* MnFeCo$_{2}$ in P4mm, no. 99, uniaxial [100] strain of +1%: r2SCAN total magnetic moment per atom 2.3 μ_B/atom
* Cs2LiMoF6 in Fm-3m: r2SCAN largest local magnetic moment (spin contribution) 2.500 μB
* α-tin monosulfide, (100) biaxial strain, ε = -2.4%: rVV10 lattice parameter a 11.67 angstrom, unit-cell parameter b 3.967 angstrom, unit cell dimension c 4.328 angstrom, D$_{calc}$ 5.000 g cm⁻³, mean nearest-neighbor separation 2.688 angstrom, minimum distance from Sn to its nearest neighbors 2.688 angstrom [experimental value: SnS (Pnma): a = 11.201, b = 3.988, c = 4.332 Å (powder XRD, on the paper's own axes); unstrained SnS (orthorhombic, Pnma): density 5.2 g/cm³]
* Ge3C2S2 in P3, +3% biaxial strain in the (0001) plane: PBEsol near-Fermi-level density of states (DOS, window half-width ≈ 0.4 eV) 0.191 states/eV per atom, strain energy per atom 3.885 meV/atom, direction-averaged in-plane stress σ$_{ip}$ (positive for tension) 1.203 GPa
* Pd in Fm-3m: CHGNet 0.3.0 (machine-learned potential) volume per atom 15 Å³/atom [experimental value: volume 14.71 Å³/atom (diffraction)]
* BaPbHf$_{2}$O$_{6}$ in Amm2, no. 38: r2SCAN (remark: without LO-TO splitting) highest Γ-point phonon frequency 746 cm⁻¹
* ordered CdTe$_{0.25}$S$_{0.75}$ in P$\bar{4}$3m, no. 215, uniaxial [111] strain of +2.4%: PBEsol wavenumber of the lowest-lying optical phonon at the Brillouin zone centre (negative if imaginary) 45.79 cm⁻¹
* Ni$_{3}$Cu$_{3}$Sn$_{2}$ in Pm, no. 6, uniaxial [100] strain of -2%: PBE longest Cu bond length in the first coordination shell 2.837 angstrom, strain averaged over the two transverse directions 0.849 %
* NaCl-type neodymium monosulfide, uniaxial [001] strain of +2.4%: PBE near-Fermi-level density of states (DOS, window half-width ≈ 0.2 eV) 1.869 states/eV per atom, average Fermi velocity 1.273 10⁵ m/s, spin polarization ratio near the Fermi energy 84.95 %, largest local magnetic moment (spin contribution) 3.379 μB, strain energy per atom 6.772 meV/atom, axial stress under uniaxial loading (tensile positive) 3.408 GPa
* WAs2 in P63/mmc: PBEsol (remark: without LO-TO splitting) highest Γ-point phonon frequency 336 cm⁻¹
* Mg$_{2}$Al$_{5}$ in I4/mmm, no. 139: PET-OMAD-S (machine-learned potential) volume per atom 18 Å³/atom
* CaCuF4 in I4/mcm: CHGNet 0.3.0 (machine-learned potential) volume per atom 13 Å³/atom [experimental value: volume 12.43 Å³/atom (diffraction)]
* cubic LaAlO3 in Pm-3m, +2% uniaxial strain along [110]: SCAN (remark: doubtful) hole effective mass m$_{h}$* harmonically averaged over directions 0.928 m_0
* titanium dioxide-B: PBEsol lattice parameter a 12.16 angstrom, unit-cell parameter b 3.730 angstrom, unit cell dimension c 6.533 angstrom, D$_{calc}$ 3.743 g cm⁻³, mean nearest-neighbor separation 1.849 angstrom, conventional unit cell angle β 107.0 ° [experimental value: a = 12.197, b = 3.754, c = 6.535 Å (on the paper's own axes), density 3.73 g/cm³ (TiO2(B), monoclinic)]
* TiSiC$_{2}$ in R3m, no. 160, (0001) biaxial strain, ε = -2%: r2SCAN strain energy per atom 12.78 meV/atom, direction-averaged in-plane stress σ$_{ip}$ (positive for tension) -9.063 GPa
* ordered Mg$_{0.25}$Zn$_{0.75}$O in P3m1, no. 156, (0001) biaxial strain, ε = -0.8%: WC calculated band gap 1.1 eV [experimental value: Mg0.25Zn0.75O (alloy, wurtzite, P63mc): band gap 3.8 eV (film, 300 K, optical absorption)]